Q: What does PBEsol give for aluminum incorporated on the gallium sublattice in ordered In0.75Ga0.25N (#156) (1 out of 4) (remark: doubtful: it includes the strain energy of another functional's geometry)?
A: The substitution energy E_sub is -1.55 eV.

Task: estimate the LDA result for a neutral Se vacancy in a sheet of Ge2SSe (32-atom cell).
Answer: calculated width of the largest electronic gap close to EF 0.808 eV and calculated occupied-unoccupied gap 0.808 eV

Task: estimate the MACE-MPA-0 (machine-learned potential) result for GaAl2PAs2 (#119).
Answer: volume per atom 22.5 Å³/atom

Q: What does PBE give for a film with its surfaces parallel to the (001) planes of RhGe (rhodium germanide) (thickness t ≈ 10 Å)?
A: The electronic density of states near the Fermi level (within about 0.2 eV) is 0.558 states/eV per atom.

Q: What does PBEsol give for platinum cobalt silicide (Pt3CoSi4) (#11)?
A: The calculated density is 11.23 g/cm3, the mean nearest-neighbor separation is 2.357 Å, the lattice constant a is 5.389 Å, the lattice parameter b is 3.518 Å, the c lattice constant is 11.80 Å and the cell angle beta (conventional cell) is 90.21 °.

Task: estimate the HSE06 result for the (11-20) surface of GaVC2 (P63mc) (8.3 Å film).
Answer: ionisation energy 4.88 eV

Q: What does PBE give for zinc-blende mercuric telluride(110) surface (film 7.0 angstroms in thickness)?
A: The specific surface energy is 0.14 J/m².

Task: estimate the r2SCAN result for a neutral bismuth antisite on the antimony site in a sheet of BiSbTe3 (20-atom supercell).
Answer: E_vac − E_CBM 4.33 eV

Q: What does PBEsol give for Heusler LiAg2Sn(110) surface (film 9.3 angstroms in thickness)?
A: The specific surface energy is 0.73 J/m².

Q: What does PBEsol give for the (010) surface of CrFeAs2 (Pmc21) (12.1 Å film)?
A: The calculated energy band gap is 0.00 eV.

Task: estimate the PBE result for the (110) surface of BTaO4 (I41/amd) (6.6 Å film) (remark: doubtful: it includes the strain energy of another functional's geometry).
Answer: specific surface energy 1.42 J/m²

Task: estimate the LDA result for ordered Mg0.5Cd0.5GeAs2 (#82).
Answer: transverse elastic wave velocity in the polycrystal 2.347 km s⁻¹ and elastic Debye temperature θD 268.7 K

Q: What does optB86b-vdW give for Ge4SOSeTe (Pm)?
A: The volume per atom is 22.4 Å³/atom.

Task: estimate the PET-OMAD-S (machine-learned potential) result for B11 TiCu.
Answer: volume per atom 13.8 Å³/atom
As measured, it has a volume of 14.22 Å³/atom (diffraction).

Task: estimate the PBEsol result for arsenic incorporated on the nitrogen sublattice (next to 1 Ga and 3 In) in indium gallium nitride (InGa2N3) (#186) (1 out of 18).
Answer: calculated occupied-unoccupied gap 0.000 eV

Q: What does PET-OMAD-S (machine-learned potential) give for a neutral vacant zirconium site (8-fold site) in intermetallic Zr4Al3 (#65) (28-atom cell, Al-rich growth conditions)?
A: The ΔEf is 1.43 eV.